DFT results

r2SCAN+U run on trigonal sodium nickel molybdenum fluoride NaNiMoF₆ (space group P321) finished: largest site-resolved magnetic moment = 1.75 μB, net magnetization = 0.10 T, lowest energy among non-FM spin configurations, referenced to FM = -8 meV per magnetic atom
r2SCAN+U+rVV10 run on trigonal manganese technetium bromide MnTcBr₆ (space group P-31m) (remark: the magnetic order is undecided) finished: largest site-resolved magnetic moment = 4.48 μB, net magnetization = 0.00 T, lowest energy among non-FM spin configurations, referenced to FM = -67.8 meV per magnetic atom
DFT-r2SCAN run on tetragonal vanadium(II) fluoride (VF₂) (space group I4₁/amd) finished: largest site-resolved magnetic moment = 2.25 μB, net magnetization = 0.00 T, lowest energy among non-FM spin configurations, referenced to FM = -31 meV per magnetic atom
r2SCAN+rVV10 run on monoclinic FeOCl·H₂O (space group P2₁) finished: largest site-resolved magnetic moment = 3.50 μB, net magnetization = 0.00 T, lowest energy among non-FM spin configurations, referenced to FM = -301.1 meV per magnetic atom
DFT-r2SCAN run on hexagonal Np₂Ir₃Pb intermetallic (space group P6₃/mmc) finished: largest site-resolved magnetic moment = 3.67 μB, net magnetization = 0.00 T, modulus of the electron spin polarization P(E_F) = 0.0 %, lowest energy among non-FM spin configurations, referenced to FM = -12.1 meV per magnetic atom
DFT-r2SCAN run on Mn3Fe8AlS16 (space group P2/m) finished: largest site-resolved magnetic moment = 3.99 μB, net magnetization = 0.32 T, modulus of the electron spin polarization P(E_F) = 28 %, lowest energy among non-FM spin configurations, referenced to FM = -346 meV per magnetic atom
DFT-HSE06 run on tetragonal rubidium cobalt oxide RbCoO₂ (space group I-42d) finished: largest site-resolved magnetic moment = 2.83 μB, net magnetization = 0.00 T, lowest energy among non-FM spin configurations, referenced to FM = -301 meV per magnetic atom
DFT-r2SCAN run on tetragonal Ni₂Pt₂Cd intermetallic (space group I4/mmm) finished: largest site-resolved magnetic moment = 0.86 μB, net magnetization = 0.00 T, modulus of the electron spin polarization P(E_F) = 0.0 %, lowest energy among non-FM spin configurations, referenced to FM = -3 meV per magnetic atom
DFT-r2SCAN run on LiCoBO3 (space group Cc) finished: largest site-resolved magnetic moment = 2.40 μB, net magnetization = 0.00 T, lowest energy among non-FM spin configurations, referenced to FM = -5 meV per magnetic atom
r2SCAN+U+rVV10 run on tetragonal TlNiBrCl₂ (space group I4/mcm) finished: largest site-resolved magnetic moment = 1.63 μB, net magnetization = 0.00 T, lowest energy among non-FM spin configurations, referenced to FM = -119 meV per magnetic atom
r2SCAN+rVV10 run on GdFe2Si2 (space group I4/mmm) finished: largest site-resolved magnetic moment = 7.08 μB, net magnetization = 1.80 T, modulus of the electron spin polarization P(E_F) = 25 %, lowest energy among non-FM spin configurations, referenced to FM = 11 meV per magnetic atom
DFT-r2SCAN run on gamma-manganese oxyhydroxide finished: largest site-resolved magnetic moment = 3.18 μB, net magnetization = 0.00 T, lowest energy among non-FM spin configurations, referenced to FM = -69.8 meV per magnetic atom
r2SCAN+U run on Al3V5O12 (space group P1) finished: largest site-resolved magnetic moment = 1.54 μB, net magnetization = 0.00 T, lowest energy among non-FM spin configurations, referenced to FM = -2 meV per magnetic atom
DFT-r2SCAN run on double perovskite Sr₂ScIrO₆ finished: largest site-resolved magnetic moment = 0.84 μB, net magnetization = 0.18 T, modulus of the electron spin polarization P(E_F) = 100 %, lowest energy among non-FM spin configurations, referenced to FM = 24 meV per magnetic atom
r2SCAN+U run on orthorhombic cesium manganese vanadium fluoride Cs₂MnVF₆ (space group Pmma) finished: largest site-resolved magnetic moment = 4.23 μB, net magnetization = 0.00 T, lowest energy among non-FM spin configurations, referenced to FM = -68 meV per magnetic atom
DFT-r2SCAN run on monoclinic copper iron sulfide (CuFeS₂) (space group Cm) finished: largest site-resolved magnetic moment = 3.36 μB, net magnetization = 0.00 T, lowest energy among non-FM spin configurations, referenced to FM = -312 meV per magnetic atom [measured: CuFeS2 (I-42d): ordered moment 3.85 μB (for Fe)]
DFT-r2SCAN run on cubic dicobalt nitride (Co₂N) (space group Fd-3m) finished: largest site-resolved magnetic moment = 1.10 μB, net magnetization = 0.00 T, modulus of the electron spin polarization P(E_F) = 0.0 %, lowest energy among non-FM spin configurations, referenced to FM = -87 meV per magnetic atom
DFT-r2SCAN run on rhombohedral manganese nickel gallium germanide Mn₂Ni₄GaGe (space group R-3m) finished: largest site-resolved magnetic moment = 3.66 μB, net magnetization = 1.09 T, modulus of the electron spin polarization P(E_F) = 34 %, lowest energy among non-FM spin configurations, referenced to FM = 86 meV per magnetic atom
r2SCAN+U run on orthorhombic RbKMnAl₄O₉ (space group Cmcm) finished: largest site-resolved magnetic moment = 2.62 μB, net magnetization = 0.00 T, lowest energy among non-FM spin configurations, referenced to FM = -2 meV per magnetic atom
DFT-r2SCAN run on tetragonal Mn₂Ni₄AlSn intermetallic (space group P4/mmm) finished: largest site-resolved magnetic moment = 3.84 μB, net magnetization = 1.09 T, modulus of the electron spin polarization P(E_F) = 29 %, lowest energy among non-FM spin configurations, referenced to FM = 32 meV per magnetic atom
DFT-PBE run on TiIrSn (space group F-43m) finished: largest site-resolved magnetic moment = 0.19 μB, net magnetization = 0.07 T, modulus of the electron spin polarization P(E_F) = 8 %, lowest energy among non-FM spin configurations, referenced to FM = 0.0 meV per magnetic atom
r2SCAN+U run on tetragonal cuprous ferrite (CuFeO₂) (space group I-42d) finished: largest site-resolved magnetic moment = 3.65 μB, net magnetization = 0.00 T, lowest energy among non-FM spin configurations, referenced to FM = -175.5 meV per magnetic atom [measured: CuFeO2 (delafosite, R-3m): ordered moment 4.4 μB (for Fe); CuFeO2 (delafossite, rhombohedral, R-3m): saturation moment per atom 1.25 μB (powder, in a saturating field, 8 K, pulsed-field magnetization)]
DFT-r2SCAN run on tetragonal silver oxide Ag₈O₇ (space group I-4m2) finished: largest site-resolved magnetic moment = 0.57 μB, net magnetization = 0.06 T, modulus of the electron spin polarization P(E_F) = 24 %, lowest energy among non-FM spin configurations, referenced to FM = 12 meV per magnetic atom
DFT-r2SCAN run on orthorhombic iron aluminum boride Fe₃Al₂B₂ (space group Cmmm) (remark: the magnetic order is undecided) finished: largest site-resolved magnetic moment = 1.78 μB, net magnetization = 0.00 T, modulus of the electron spin polarization P(E_F) = 0.0 %, lowest energy among non-FM spin configurations, referenced to FM = -1 meV per magnetic atom
r2SCAN+rVV10 run on orthorhombic iron chromium oxide FeCrO₃ (space group Pnma) finished: largest site-resolved magnetic moment = 3.52 μB, net magnetization = 0.00 T, lowest energy among non-FM spin configurations, referenced to FM = -235 meV per magnetic atom
DFT-r2SCAN run on Cm2Au2In (space group P4/mbm) finished: largest site-resolved magnetic moment = 6.86 μB, net magnetization = 0.00 T, modulus of the electron spin polarization P(E_F) = 0.0 %, lowest energy among non-FM spin configurations, referenced to FM = -24 meV per magnetic atom
DFT-r2SCAN run on tetragonal barium calcium iron oxide BaCaFe₂O₅ (space group P4/mmm) finished: largest site-resolved magnetic moment = 3.58 μB, net magnetization = 0.00 T, lowest energy among non-FM spin configurations, referenced to FM = -367.1 meV per magnetic atom
DFT-r2SCAN run on rhombohedral barium nickel oxide Ba₆Ni₅O₁₅ (space group R32) (remark: the magnetic order is undecided) finished: largest site-resolved magnetic moment = 1.62 μB, net magnetization = 0.00 T, lowest energy among non-FM spin configurations, referenced to FM = 0.0 meV per magnetic atom
DFT-r2SCAN run on KYbSi2O6 (space group C2/c) finished: largest site-resolved magnetic moment = 0.94 μB, net magnetization = 0.00 T, lowest energy among non-FM spin configurations, referenced to FM = -1 meV per magnetic atom
DFT-r2SCAN run on FeO(SO4) (space group P4/n) finished: largest site-resolved magnetic moment = 2.85 μB, net magnetization = 0.00 T, modulus of the electron spin polarization P(E_F) = 0.0 %, lowest energy among non-FM spin configurations, referenced to FM = -5 meV per magnetic atom
DFT-r2SCAN run on tetragonal strontium ruthenium phosphide Sr₂RuP (space group P4/nmm) finished: largest site-resolved magnetic moment = 0.08 μB, net magnetization = 0.03 T, modulus of the electron spin polarization P(E_F) = 0.0 %, lowest energy among non-FM spin configurations, referenced to FM = 6 meV per magnetic atom
DFT-r2SCAN run on tetragonal lithium silver oxide Li₄AgO₃ (space group P-4m2) finished: largest site-resolved magnetic moment = 0.20 μB, net magnetization = 0.00 T, modulus of the electron spin polarization P(E_F) = 0.0 %, lowest energy among non-FM spin configurations, referenced to FM = -19 meV per magnetic atom